DFT results

formula & space group & functional & calculated electronic band gap [eV] & expt. \\
\hline
Mn(NO3)2 & Pa-3 & HSE06 & 4.30 & - \\
rhombohedral AlAg$_3$Sb$_2$S$_6$ & R$\bar{3}$, No. 148 & r2SCAN+rVV10 & 1.50 & - \\
CsRbSc6Hf8N16 & P2/m & r2SCAN & 0.00 & - \\
triclinic In$_7$Cd$_{15}$HgCu$_8$BS$_{32}$ & P1, No. 1 & r2SCANh & 1.29 & - \\
cubic mercury telluride & Pa$\bar{3}$, No. 205 & HSE06 & 0.00 & HgTe (zincblende, F-43m): band gap 0.0 eV (298 K, zero-gap, direct) \\
BP & P63mc & r2SCAN+rVV10 & 1.48 & BP (F-43m): band gap 2.0 eV (298 K) \\
orthorhombic NaCs$_2$As & Cmcm, No. 63 & HSE06 & 0.92 & - \\
monoclinic MnSi$_2$P$_6$O$_{21}$ & P2$_1$/c, No. 14 & r2SCAN+U & 2.41 & - \\
orthorhombic niobium ditelluride & Cmc2$_1$, No. 36 & optB86b-vdW & 0.00 & NbTe2 (phase not stated): band gap 0 eV (metallic, no gap) \\
tetragonal MgAs$_2$ & I4$_1$22, No. 98 & HSE06 & 1.50 & - \\
CaGa2Sb2 & R-3m & HSE06 & 0.00 & - \\
tetragonal tungsten phosphide & I4$_1$md, No. 109 & r2SCAN & 0.00 & WP (Pnma): band gap 0 eV (a metal, no gap) \\
Mg3ZnSc8Se16 & P2/m & G0W0 with spin-orbit coupling & 1.92 & - \\
cubic ZrMgN$_2$ & Fd$\bar{3}$m, No. 227 & HSE06 & 1.70 & - \\
orthorhombic Ga$_{12}$SbAs$_2$P$_9$ & I222, No. 23 & HSE06 & 1.93 & - \\
Tl3W2O8 & R-3m & r2SCAN & 0.35 & - \\